{"formula": "laurite (ruthenium disulfide)", "xc": "rev-vdW-DF2", "remark": "without LO-TO splitting", "highest Γ-point phonon frequency [cm^-1]": 424}
{"formula": "MoRe₃O₁₂", "sg": "P4/mmm, #123", "xc": "PET-OMAD-S (machine-learned potential)", "remark": "without LO-TO splitting", "highest Γ-point phonon frequency [cm^-1]": 944}
{"formula": "ordered Sc₀.₂₅Al₀.₂₅In₀.₅N", "sg": "P2/m, #10", "xc": "PBE", "remark": "without LO-TO splitting", "highest Γ-point phonon frequency [cm^-1]": 616}
{"formula": "VCu₃KS₄", "sg": "P4̄3m, #215", "xc": "revPBE", "remark": "without LO-TO splitting", "highest Γ-point phonon frequency [cm^-1]": 447}
{"formula": "NiRuSi₂", "sg": "P2₁, #4", "case": "under uniaxial strain of -3% in the [001] direction", "xc": "PBEsol", "remark": "without LO-TO splitting", "highest Γ-point phonon frequency [cm^-1]": 445}
{"formula": "HgTe", "sg": "F-43m", "xc": "PET-OMAD-S (machine-learned potential)", "remark": "without LO-TO splitting", "highest Γ-point phonon frequency [cm^-1]": 109, "experiment": "HgTe (zinc blende, F-43m): highest zone-centre phonon 116 cm⁻¹ (film, 1.5 K, resonant Raman scattering)"}
{"formula": "ordered ZnS₀.₅Te₀.₅", "sg": "P6₃mc, #186", "xc": "PBEsol+D3(BJ)", "remark": "without LO-TO splitting", "highest Γ-point phonon frequency [cm^-1]": 347}
{"formula": "HgZnSe2", "sg": "P3m1", "case": "on the lattice of HgZnS2", "xc": "PBE", "remark": "without LO-TO splitting", "highest Γ-point phonon frequency [cm^-1]": 248}
{"formula": "VHf₂CN₂", "sg": "Immm, #71", "xc": "PET-MAD-S 1.6 (machine-learned potential)", "remark": "without LO-TO splitting", "highest Γ-point phonon frequency [cm^-1]": 686}
{"formula": "SnGe₂Te₃", "sg": "I4/mmm, #139", "xc": "PBEsol", "remark": "without LO-TO splitting", "highest Γ-point phonon frequency [cm^-1]": 117}
{"formula": "W₂TiTa", "sg": "P2/m, #10", "xc": "SevenNet-0 (machine-learned potential)", "remark": "without LO-TO splitting", "highest Γ-point phonon frequency [cm^-1]": 234}
{"formula": "AlBi₂ScO₆", "sg": "R3, #146", "xc": "MACE-MPA-0 (machine-learned potential)", "remark": "doubtful: it relaxed to a cell whose proportions differ from the given one's by over 8%; without LO-TO splitting", "highest Γ-point phonon frequency [cm^-1]": 627}
{"formula": "AlB₃N₃As", "sg": "P3m1, #156", "xc": "GFN1-xTB (tight binding)", "remark": "without LO-TO splitting", "highest Γ-point phonon frequency [cm^-1]": 985}
{"formula": "ZnTiO3", "sg": "R-3", "case": "on the lattice of CdTiO3", "xc": "PBEsol", "remark": "without LO-TO splitting", "highest Γ-point phonon frequency [cm^-1]": 625}
{"formula": "L10 FeNi", "sg": "P4/mmm, #123", "case": "under biaxial strain of +0.5% in the (001) plane", "xc": "EAM (force field)", "remark": "without LO-TO splitting", "highest Γ-point phonon frequency [cm^-1]": 515}
{"formula": "ZnGeN2", "sg": "R3m", "xc": "PBEsol", "remark": "without LO-TO splitting", "highest Γ-point phonon frequency [cm^-1]": 767, "experiment": "ZnGeN2 (Pna21): highest zone-centre phonon 785.9 cm⁻¹ (single crystal, polarized micro-Raman)"}
{"formula": "CoPt₅Mn₆", "sg": "Pmmm, #47", "xc": "PET-OMat-S (machine-learned potential)", "remark": "without LO-TO splitting", "highest Γ-point phonon frequency [cm^-1]": 273}
{"formula": "α-tin monoxide", "sg": "P4/nmm, #129", "xc": "rev-vdW-DF2", "remark": "without LO-TO splitting", "highest Γ-point phonon frequency [cm^-1]": 444}
{"formula": "HfSSe", "sg": "P3̄m1, #164", "case": "at p = 8 GPa", "xc": "rev-vdW-DF2", "remark": "without LO-TO splitting", "highest Γ-point phonon frequency [cm^-1]": 347}
{"formula": "WZrC₂", "sg": "P6̄m2, #187", "case": "under biaxial strain of -1% in the (0001) plane", "xc": "PBEsol", "remark": "without LO-TO splitting", "highest Γ-point phonon frequency [cm^-1]": 708}
{"formula": "CuAu-ordered GaP₀.₅As₀.₅", "sg": "P4̄m2, #115", "xc": "PBE", "remark": "without LO-TO splitting", "highest Γ-point phonon frequency [cm^-1]": 338}
{"formula": "Sb₂S₃ (antimony trisulfide)", "sg": "Pnma, #62", "case": "+1.5% strain along [010], no Poisson relaxation", "xc": "CHGNet 0.3.0+D3(BJ) (machine-learned potential)", "remark": "without LO-TO splitting", "highest Γ-point phonon frequency [cm^-1]": 256}
{"formula": "MoHfO₄", "sg": "Pc, #7", "xc": "MACE-MPA-0 (machine-learned potential)", "remark": "without LO-TO splitting", "highest Γ-point phonon frequency [cm^-1]": 669}
{"formula": "ZnAu", "sg": "P6₃/mmc, #194", "xc": "PBEsol", "remark": "without LO-TO splitting", "highest Γ-point phonon frequency [cm^-1]": 187}
{"formula": "Cu3Au-type Ir₃Ta", "xc": "PBEsol", "remark": "without LO-TO splitting", "highest Γ-point phonon frequency [cm^-1]": 179}
{"formula": "1T-tantalum diselenide", "sg": "P3̄m1, #164", "case": "under biaxial strain of -4.5% in the (0001) plane", "xc": "optB88-vdW", "remark": "without LO-TO splitting", "highest Γ-point phonon frequency [cm^-1]": 274}
{"formula": "AlTaO₄ (aluminum tantalate)", "sg": "Cmmm, #65", "case": "sheared by +5.4% between the [100] and [001] axes", "xc": "PET-OMAD-S (machine-learned potential)", "remark": "without LO-TO splitting", "highest Γ-point phonon frequency [cm^-1]": 834}
{"formula": "Al₃Co", "sg": "Pm3̄m, #221", "case": "under uniaxial strain of +3% in the [111] direction", "xc": "PBE", "remark": "without LO-TO splitting", "highest Γ-point phonon frequency [cm^-1]": 421}
{"formula": "ordered Sn₀.₅Ge₀.₅Se₂", "case": "2D slab, under an in-plane biaxial strain of +2.4%", "xc": "PET-OMAD-S (machine-learned potential)", "remark": "without LO-TO splitting", "highest Γ-point phonon frequency [cm^-1]": 263}
{"formula": "LaTeCl", "sg": "P4/nmm, #129", "xc": "PBEsol+D3", "remark": "without LO-TO splitting", "highest Γ-point phonon frequency [cm^-1]": 243}
{"formula": "Rh₂WTi", "sg": "P4/mmm, #123", "xc": "PET-OMat-S (machine-learned potential)", "remark": "without LO-TO splitting", "highest Γ-point phonon frequency [cm^-1]": 250}
{"formula": "BaTiSe₃ (barium titanium selenide)", "sg": "Amm2, #38", "xc": "MACE-MPA-0 (machine-learned potential)", "remark": "without LO-TO splitting", "highest Γ-point phonon frequency [cm^-1]": 262}